Simulation summary

Crystal; Space group; System; Theory; Remark; top zone-centre optical mode [cm-1]; expt.
SrCd2P2; P-3m1, No. 164; -; SevenNet-l3i5 (machine-learned potential); without LO-TO splitting; 234; -
HfSSe; P-3m1, No. 164; P = 4 GPa; PET-OMat-S+D3(BJ) (machine-learned potential); without LO-TO splitting; 336; -
SnSiGe2; P-4m2; -; GGA-PBEsol; without LO-TO splitting; 366; -
rock salt InSe; Fm-3m, No. 225; -; r2SCAN meta-GGA; without LO-TO splitting; 92; InSe (gamma (layered), R3m): highest zone-centre phonon 227 cm⁻¹ (Raman)
ZrGa3; I4/mmm, No. 139; -; GGA-PBE; without LO-TO splitting; 239; -
ordered MgS0.5Se0.5; R-3m, No. 166; +2.4% biaxial strain parallel to (11-20); DFT-LDA; without LO-TO splitting; 341; -
Sr2SbF; P4/mmm; -; SevenNet-l3i5 (machine-learned potential); without LO-TO splitting; 148; -
GaSbSe2Te; -; 2D sheet; GGA-PBE; without LO-TO splitting; 210; -
MgGeSi2O7; C2, No. 5; -; rigid-ion Morse (force field); without LO-TO splitting; 975; -
AlN; F-43m; +1% biaxial strain in the (111) plane; GGA-PBEsol; without LO-TO splitting; 643; AlN (F-43m): highest zone-centre phonon 646 cm⁻¹ (film, infrared spectroscopic ellipsometry)
Ca2TiSnO6; Pmm2, No. 25; -; rigid-ion Morse (force field); "doubtful; without LO-TO splitting"; 837; -
CaCu5-type SrCu5; -; (0001) in-plane biaxial strain of -3%, no out-of-plane cell relaxation; PET-OMAD-S (machine-learned potential); without LO-TO splitting; 266; -
Co3Ni4Cu; P4mm; -; EAM (force field); without LO-TO splitting; 315; -
TiPdNi2Si8; Cmmm, No. 65; -; PET-OMat-S (machine-learned potential); without LO-TO splitting; 377; -
GeSb2Se2Te2; -; 2D sheet; GGA-PBEsol; without LO-TO splitting; 199; -
TiSiC2; P63mc; -1.5% uniaxial strain along [1-100]; GGA-PBE; without LO-TO splitting; 784; -
SiZrO4; I-4m2, No. 119; -3.6% biaxial strain parallel to (001); rigid-ion Morse (force field); "doubtful: it relaxed to a cell whose proportions differ from the given one's by over 8%; without LO-TO splitting"; 1114; unstrained SiZrO4 (zircon, tetragonal, I41/amd): highest zone-centre phonon 1008 cm⁻¹ (Raman spectroscopy)
Pb3S2Se; P-3m1, No. 164; uniaxial strain ∥ [0001]: -0.75%; GGA-PBE; without LO-TO splitting; 220; -
rhombohedral GeTe; -; (11-20) in-plane biaxial strain of -1.5%, no out-of-plane cell relaxation; GGA-PBE; without LO-TO splitting; 141; unstrained GeTe (rhombohedral, R3m): highest zone-centre phonon 122 cm⁻¹ (A1 mode, Raman)
ZnGeN2; R3m, No. 160; P = 15 GPa; GGA-PBEsol; without LO-TO splitting; 833; ZnGeN2 (Pna21) at ambient pressure: highest zone-centre phonon 785.9 cm⁻¹ (single crystal, polarized micro-Raman)
Ag2PdSn; P3m1; -; PET-OMat-S (machine-learned potential); without LO-TO splitting; 185; -
Pt2Si3; P63/mmc, No. 194; -; r2SCAN meta-GGA; without LO-TO splitting; 348; -
Li4PCl; R-3m; -; PET-OMat-S (machine-learned potential); without LO-TO splitting; 474; -
Ga7N2P3As2; Cm, No. 8; -; GFN1-xTB (tight binding); without LO-TO splitting; 402; -
Ag5PS4I2; Amm2, No. 38; +2% biaxial strain parallel to (001); PET-OMat-S (machine-learned potential); without LO-TO splitting; 476; -
ordered Ga0.5Al0.5Bi; P-4m2, No. 115; -; DFT-LDA; without LO-TO splitting; 300; -
Li2SbNbO6; R-3, No. 148; uniaxial strain ∥ [0001]: +1.5%; MACE-MPA-0 (machine-learned potential); without LO-TO splitting; 794; -
Li2NaPb; Fm-3m, No. 225; -; r2SCAN meta-GGA; without LO-TO splitting; 279; -
ordered K0.5Li0.5Te; P63/mmc, No. 194; P = 2 GPa; PET-OMAD-S (machine-learned potential); without LO-TO splitting; 212; -
MoSn2; P6222; -1.6% biaxial strain in the (0001) plane; GGA-PBEsol; without LO-TO splitting; 219; -
ordered In0.25Ga0.25Al0.5Sb; P3m1, No. 156; (0001) in-plane biaxial strain of -3%, no out-of-plane cell relaxation; PET-MAD-S 1.6 (machine-learned potential); without LO-TO splitting; 339; -
Be2RuPt; P4/mmm; at 6 GPa; r2SCAN+rVV10; without LO-TO splitting; 522; -